Computed values

With DFT (r2SCAN), we obtain for Na2KPS4 in I-42m an atomic volume of 25.0 Å^3/atom.
Calculations on C4Hf2TaW in #65 with DFT-PBEsol yield an atomic volume of 11.3 Å^3/atom.
With HISS, we obtain for ramsdellite-type O2Ti (at a pressure of 5 GPa) an atomic volume of 10.7 Å^3/atom. When O2Ti (Pnma) at ambient pressure is measured, the volume is 11.43 Å³/atom (diffraction).
With hybrid DFT (HSE06), we obtain for Sc5GaN6 in P2/m an atomic volume of 11.0 Å^3/atom.
With DFT-PBEsol, we obtain for Cd3SSeTe in Imm2 an atomic volume of 28.8 Å^3/atom.
Calculations on Nb3Ir in Pm-3n with DFT (LDA) yield an atomic volume of 16.5 Å^3/atom. Experimentally, it has a volume of 16.92 Å³/atom (diffraction).
With SevenNet-l3i5 (machine-learned potential), we obtain for Mo4NbTi in #35 an atomic volume of 16.2 Å^3/atom.
Calculations on BaF2 in P63/mmc with DFT (r2SCAN) yield an atomic volume of 16.7 Å^3/atom. Experimentally, BaF2 (Fm-3m) has a volume of 19.86 Å³/atom (diffraction).
Calculations on CHf3N3Zr in #123 with HISS yield an atomic volume of 11.8 Å^3/atom.
With mBEEF, we obtain for MgZn2O3 in P-3m1 an atomic volume of 9.7 Å^3/atom.
With DFT (r2SCAN), we obtain for Ir2CuZn in P4mm an atomic volume of 13.4 Å^3/atom.
With PET-MAD-S 1.6 (machine-learned potential), we obtain for stannite-type CdCu2Se4Sn (ε_[001] = +4.5%, uniaxial) an atomic volume of 24.8 Å^3/atom. In experiments on unstrained CdCu2Se4Sn (I-42m), the volume is 24.26 Å³/atom (diffraction).
With MACE-MPA-0 (machine-learned potential), we obtain for BCo2GeLa in #107 an atomic volume of 15.6 Å^3/atom.
Calculations on AlNi2Ru3 in #156 with DFT (r2SCAN) yield an atomic volume of 12.7 Å^3/atom.
With hybrid DFT (HSE06), we obtain for ordered Cd0.5Hg0.25Zn0.25S in #160 (ε_[1-100] = +2%, uniaxial) an atomic volume of 24.3 Å^3/atom.
Calculations on ordered Ga0.5Al0.5N in #166 with DFT (r2SCAN) yield an atomic volume of 8.8 Å^3/atom.
With PBEsol+D4, we obtain for Cs2AgInCl6 double perovskite in Fm-3m an atomic volume of 27.4 Å^3/atom. When it is measured, the volume is 28.68 Å³/atom (213 K, diffraction).
Calculations on PtAg in Fddd with DFT (r2SCAN) yield an atomic volume of 16.1 Å^3/atom.
With SevenNet-l3i5 (machine-learned potential), we obtain for V8Ir in I4/mmm an atomic volume of 13.8 Å^3/atom.
Calculations on ordered Ba0.5Ca0.5As in #187 (ε_[1-100] = -2%, uniaxial) with optB88-vdW yield an atomic volume of 31.4 Å^3/atom.
Calculations on CGe3Sn2 in #8 with GAM yield an atomic volume of 23.9 Å^3/atom.
With MACE-MPA-0 (machine-learned potential), we obtain for Y2Zn in #140 an atomic volume of 26.7 Å^3/atom.
With PET-OMat-S (machine-learned potential), we obtain for BiGa2Sb5Sn2Zn2 in #5 an atomic volume of 32.5 Å^3/atom.
Calculations on Al3Cu2Ti in #6 with DFT-PBEsol yield an atomic volume of 14.1 Å^3/atom.
Calculations on Mg5Sr in #191 with DFT (LDA) yield an atomic volume of 26.0 Å^3/atom.
With r2SCAN+D4, we obtain for ordered Hg0.6Zn0.4Te in #44 an atomic volume of 32.1 Å^3/atom.
Calculations on Zr3HfO8 in I-42m with PET-MAD-S 1.6 (machine-learned potential) yield an atomic volume of 11.3 Å^3/atom.
Calculations on CoCu4Mg2Pt in #139 with DFT (r2SCAN) (remark: not the ground state) yield an atomic volume of 13.3 Å^3/atom.
Calculations on SSn in #36 (at a pressure of 4 GPa) with r2SCAN+rVV10 yield an atomic volume of 22.3 Å^3/atom. Experiment gives SSn (Pnma) at ambient pressure a volume of 24.54 Å³/atom (diffraction).
Calculations on ordered In0.25Ga0.5Al0.25As in #25 with DFT (LDA) yield an atomic volume of 23.5 Å^3/atom.
Calculations on CoNbPdSi2 in #119 with DFT (r2SCAN) yield an atomic volume of 14.0 Å^3/atom.
Calculations on ordered Al1.5In0.5S3 in #8 (biaxial ε∥ = +3%, (001) plane) with DFT-PBEsol yield an atomic volume of 26.3 Å^3/atom.